We ran r²SCAN on chalcopyrite AISe (+1.6% [001] uniaxial strain) and found that its strong-absorption edge at α = 10 × 10⁴ cm⁻¹ is 1.960 eV, its reflectance R at λ = 589 nm is 27.32 %, its refractive index at a wavelength of 589 nm is 3.074, its imaginary refractive index (589 nm) is 0.566, its refractive index at a wavelength of 193 nm is 2.093 and its imaginary refractive index (193 nm) is 2.039. In the lab, unstrained AgInSe2 (chalcopyrite, I-42d) shows a refractive index of 2.62 (at 10600 nm). When Hg7Se5Te2 (R3m) (+1.5% biaxial strain in the (0001) plane) is calculated with r²SCAN, the out-of-plane strain ε⊥ for the (0001) orientation is -1.279 %. When rock-salt yttrium(III) nitride is calculated with GW (G0W0 from HSE06), the calculated direct band gap is 1.629 eV. In the lab, YN (Fm-3m) shows a smallest direct gap of 1.45 eV (powder, optical absorption edge). We ran PBEsol on the sodium cadmium indium selenide NaCd₂InSe₄ (I4̄2m, tetragonal) (in the unit cell of AgCd₂InSe₄) and found that its K0 is 51 GPa. When ScRh4In3 (R-3m) (+2.25% shear strain between [1-100] and [0001]) is calculated with r²SCAN+SOC (remark: doubtful: the average over energy may be far from the value at the Fermi level itself, and can even change the other way), the density of states within about 0.2 eV of the Fermi energy is 0.468 states/eV per atom. When intermetallic CoNiGa₂ (Pm, monoclinic) is calculated with RPA@r²SCAN (remark: doubtful: it includes the strain energy of another functional's geometry), the heat of formation is -0.16 eV atom⁻¹. When CrB-type tantalum monoboride is calculated with TM, the density of states within about 0.2 eV of the Fermi energy is 0.211 states/eV per atom and the Fermi velocity averaged over the Fermi surface is 6.567 10⁵ m/s. We ran PBEsol+DMFT on S₄Te₂VZr₂ (Cm, monoclinic) and found that its largest persistent d-electron local moment in the paramagnet is 1.318 μB, its largest unscreened (instantaneous) d-shell local moment is 2.104 μB and its QP mass enhancement is 2.092. When the hafnium rhodium indium silicide HfRh₄In₂Si (P4/mmm, tetragonal) is calculated with PBEsol+DMFT, the largest persistent d-electron local moment in the paramagnet is 0.057 μB, the largest unscreened (instantaneous) d-shell local moment is 1.178 μB and the QP mass enhancement is 1.073. When Ge₁₂SiSn (R3m, rhombohedral) is calculated with BEEF-vdW (remark: doubtful: it includes the strain energy of another functional's geometry), the heat of formation is 0.05 eV atom⁻¹. When CuN₂P (I4̄2d, tetragonal) (-2.4% (001) biaxial strain) is calculated with PBEsol, the optical transition energy (median) is 7.071 eV, the strain energy per atom is 11.52 meV per atom and the average in-plane stress (tensile positive) is -7.706 GPa. When intermetallic Y₂Au₄In₃ (P3̄m1, trigonal) (in the unit cell of Y₂Ni₄In₃) is calculated with PBEsol, the nearest-neighbor distance averaged over all atoms is 2.751 Å and the average Au-site bond length (first coordination sphere) is 2.879 Å. When AlGeO₆Ta (P4₂nm, tetragonal) (+3% [001] uniaxial strain) is calculated with AM05, the calculated direct band gap is 1.661 eV. When intermetallic PtZn₇Ni (Fmm2, orthorhombic) is calculated with r²SCAN, the K0 is 124 GPa. When TaZnAl2 (I-4m2) is calculated with PBEsol, the vL (polycrystal) is 5.598 km/s, the vt (polycrystal) is 3.305 km/s and the Debye temperature derived from elastic moduli is 438.7 K. We ran WC on Cd₃Se₃SnTe (Amm2, orthorhombic) and found that its atomic volume is 24.7 Å^3/atom. We ran r²SCAN on intermetallic Sc₃RhCo₂ (I4/mmm, tetragonal) (at 4.5 gigapascals) and found that its atomic volume is 15.4 Å^3/atom. We ran LDA on intermetallic IrAl₂ (Fm3̄m, cubic) and found that its K0 is 152 GPa. We ran r²SCAN on alpha-manganous sulfate (-1.2% (001) biaxial strain) and found that its lowest optical phonon frequency at Γ (imaginary shown as negative) is 81.34 cm^-1. When AlSe (Fm-3m) is calculated with HSE06, the calculated electronic band gap is 0.00 eV. When SSb₂Te₂ (P2/m, monoclinic) (-2% [010] uniaxial strain) is calculated with rev-vdW-DF2 (remark: doubtful: the gap is so narrow that the bands may be crossed or inverted), the calculated direct band gap is 0.164 eV. We ran PBEsol on intermetallic HfFe₂ (Fd3̄m, cubic) (tetrahedral magnetic structure) and found that its density of states within about 0.2 eV of the Fermi energy is 1.210 states/eV per atom, its highest spin magnetic moment among all atomic sites is 1.006 μB and its energy relative to the FM-initialized state is 104.2 meV per Fe atom. When the calcium lanthanum niobium oxide CaLa₂Nb₂O₉ (I4/mmm, tetragonal) is calculated with HSE06, the atomic volume is 13.7 Å^3/atom. When SO2 (Aea2) (+1.6% uniaxial strain along [100]) is calculated with HSE06+D3, the cell length a is 6.197 Å, the b lattice parameter is 5.922 Å, the density is 1.854 g/cc, the nearest-neighbor distance averaged over all atoms is 1.423 Å, the shortest O nearest-neighbour distance is 1.423 Å and the longest center-to-vertex distance in the O coordination polyhedron is 1.423 Å. In the lab, SO2 (Aea2) shows a = 6.07, b = 5.94, c = 6.14 Å (143 K, diffraction, on the paper's own axes). In the lab, unstrained SO2 (phase not stated) shows a density of 1.928 g/cm³ (82 K). When the iridium platinum palladium silicide IrPt₂PdSi₄ (Pm, monoclinic) is calculated with LDA, the density of states within about 0.2 eV of the Fermi energy is 0.238 states/eV per atom. We ran WC on PbS2 (Fm-3m) and found that its density of states within about 0.2 eV of the Fermi energy is 1.530 states/eV per atom and its Fermi velocity averaged over the Fermi surface is 3.207 10⁵ m/s. We ran r²SCAN+D3(BJ) on the titanium vanadium platinum sulfide TiVPtS₆ (Cm, monoclinic) and found that its highest spin magnetic moment among all atomic sites is 1.195 μB. We ran r²SCAN on intermetallic MoCo₄Pt (F4̄3m, cubic) (remark: doubtful) and found that its total magnetic moment per atom is 1.05 μB per atom. When intermetallic Pt₂HgSn₄ (R3̄m, rhombohedral) is calculated with OFR2, the density of states within about 0.2 eV of the Fermi energy is 0.340 states/eV per atom. When AgAsSc₂Se₂ (I4̄m2, tetragonal) is calculated with WC, the atomic volume is 27.1 Å^3/atom. When the potassium germanide KGe₆ (Cmcm, orthorhombic) is calculated with r²SCAN, the calculated electronic band gap is 0.00 eV. We ran PBEsol on intermetallic Pd₅AuSn₃ (P6₃/mcm, hexagonal) (at 5 gigapascals) and found that its atomic volume is 16.3 Å^3/atom.